Computed values

1. wurtzite aluminum antimonide: PBE0 calculated bandgap 2.3 eV; vs experiment: AlSb (F-43m): band gap = 1.63 eV (300 K, bulk)
2. ordered CuInS₀.₅Se₁.₅ [C2]: DFT (r2SCAN) (remark: doubtful: it includes the strain energy of another functional's geometry) formation energy -0.6 eV/atom
3. wurtzite indium(III) arsenide [P6₃mc]: DFT-PBEsol lowest zone-center optical phonon frequency (negative if imaginary) 37.87 1/cm
4. Al₇N₂P₃As₂ [Imm2], +3% uniaxial strain along [001]: DFT-PBEsol ΔE vs. the undeformed cell 3.484 meV per atom, uniaxial tensile stress (negative in compression) 2.205 GPa
5. GeSi₈C [Imm2], +1.12% shear strain between [010] and [100]: GFN1-xTB (tight binding) ΔE vs. the undeformed cell 0.280 meV per atom, shearing stress (τ) 0.409 GPa
6. wurtzite beryllium telluride: DFT (r2SCAN) Hill-averaged shear modulus G_H 42.22 GPa, Young's modulus E in the Hill approximation 102.5 GPa, C11 120.8 GPa, C12 34.49 GPa, C13 21.54 GPa
7. ordered Sc₀.₅Al₀.₅N [P4/mmm], +1.2% biaxial strain in the (100) plane: SevenNet-l3i5 (machine-learned potential) volume per atom 10 Å³ per atom
8. orthorhombic LaScO3 [Pnma], +4.5% uniaxial strain along [100], other dimensions held: DFT-PBE calculated minimum vertical band gap 4.015 eV; vs experiment: unstrained LaScO3 (Pnma): band gap = 6.0 eV (onset of optical conductivity)
9. 2H-Si₀.₅Ge₀.₅, +2.4% uniaxial strain along [11-20]: DFT-PBEsol average transverse strain -0.468 %
10. ordered Ge₀.₂Si₀.₈ [R3m], -0.75% biaxial strain in the (0001) plane: DFT-PBE directionally averaged hole effective mass (harmonic mean) 0.195 m_e
11. ordered CuIn₀.₅Al₀.₅O₂ [C2/m], -0.5% biaxial strain in the (001) plane: DFT (r2SCAN) volume per atom 12 Å³ per atom
12. TiSn₂S₆ [P-3m1]: DFT-PBE directionally averaged hole effective mass (harmonic mean) 0.885 m_e
13. La₂NiSi₃ [P-6m2], on the lattice of Nd2NiSi3: DFT-PBEsol mean distance to the closest neighbouring atom 2.555 Å, average of the 12 shortest interatomic distances from the La site 3.090 Å
14. strontium dialuminate (SrAl₄O₇) [C2/c], -2.4% uniaxial strain along [100]: CHGNet 0.3.0 (machine-learned potential) volume per atom 13 Å³ per atom; vs experiment: unstrained SrAl4O7 (C2/c): volume = 13.03 Å³/atom (diffraction)
15. In4GaP2As3 [R3m], -0.5% biaxial strain in the (11-20) plane: GFN1-xTB (tight binding) ΔE vs. the undeformed cell 0.341 meV per atom, average in-plane normal stress (+ tensile, − compressive) -0.418 GPa
16. KAuBr2 [P-3m1]: PET-MAD-S 1.6 (machine-learned potential) volume per atom 29 Å³ per atom
17. SnSi₅Ge₆ [Cm]: GFN1-xTB (tight binding) volume per atom 24 Å³ per atom
18. Ag₂ZnPbS₄ [I-42m], +2.4% biaxial strain in the (100) plane, other dimensions held: DFT-PBE mean distance to the closest neighbouring atom 2.483 Å, smallest first-neighbour distance of sulfur 2.412 Å, maximum distance from S to its first-shell neighbors 2.638 Å
19. ordered Cd₀.₂₅Zn₀.₇₅Se [P3m1]: HSE06@PBE calculated minimum vertical band gap 1.623 eV; vs experiment: Cd0.25Zn0.75Se (alloy, F-43m): band gap = 2.46 eV (film, 15 K, photoluminescence)
20. Hf3Zr2N5 [C2/m], +4.5% biaxial strain in the (001) plane: DFT-PBE maximum distance from Hf to its first-shell neighbors 2.372 Å, ε_⊥ (normal to the (001) plane) -2.592 %
21. ordered CdSe₀.₂Te₀.₈ [I-4], +3% uniaxial strain along [110]: DFT (LDA) directionally averaged hole effective mass (harmonic mean) 0.110 m_e, ΔE vs. the undeformed cell 3.025 meV per atom, uniaxial tensile stress (negative in compression) 1.022 GPa
22. lanarkite-type dilead molybdate, +1% uniaxial strain along [010]: DFT-PBE directionally averaged hole effective mass (harmonic mean) 2.561 m_e, ΔE vs. the undeformed cell 0.219 meV per atom, uniaxial tensile stress (negative in compression) 0.477 GPa
23. cadmium indate (CdIn₂O₄) [Fd-3m], on the lattice of ZnIn2O4: HSEsol calculated bandgap 2.7 eV
24. gamma''-iron mononitride: MACE-MPA-0 (machine-learned potential) volume per atom 10 Å³ per atom; vs experiment: volume = 9.99 Å³/atom (diffraction)
25. In4GaP5 [Imm2], +3% uniaxial strain along [001]: PET-OMat-S (machine-learned potential) ΔE vs. the undeformed cell 4.366 meV per atom, uniaxial tensile stress (negative in compression) 1.928 GPa
26. PbSc₂ZrO₆ [P4/mmm]: DFT-PBE calculated bandgap 1.0 eV
27. Ba₂AsVO₆ [Pm], on the lattice of Ba2SbVO6: hybrid DFT (HSE06) (remark: doubtful: the k-mesh, or the interpolation on it, may be too coarse) total magnetic moment per atom 0.1 Bohr magnetons per atom
28. simple cubic antimony: r²SCAN+D3(BJ) volume per atom 29 Å³ per atom; vs experiment: volume = 31.55 Å³/atom (diffraction)
29. Y₂Sc₂AlN₅ [Cm], -3.6% uniaxial strain along [100]: DFT-PBEsol calculated minimum vertical band gap 0.875 eV
30. ordered Hf₀.₅Zr₀.₅O₂ [I4₁/a], +0.5% uniaxial strain along [001]: DFT-PBE cell parameter a 5.097 Å, unit-cell parameter c 10.56 Å, density 8.078 g/cm^3, mean distance to the closest neighbouring atom 2.063 Å, smallest first-neighbour distance of oxygen 2.059 Å, maximum distance from O to its first-shell neighbors 2.080 Å
31. Rb₅AgTe₃ [P-62m]: DFT-PBEsol volume per atom 47 Å³ per atom
32. delafossite cuprous aluminate [R-3m]: DFT (LDA) (remark: doubtful) directionally averaged hole effective mass (harmonic mean) 2.012 m_e; vs experiment: hole mass = 0.9 m_e (delafossite 3R, single crystal, in the basal plane, 300 K, ARPES)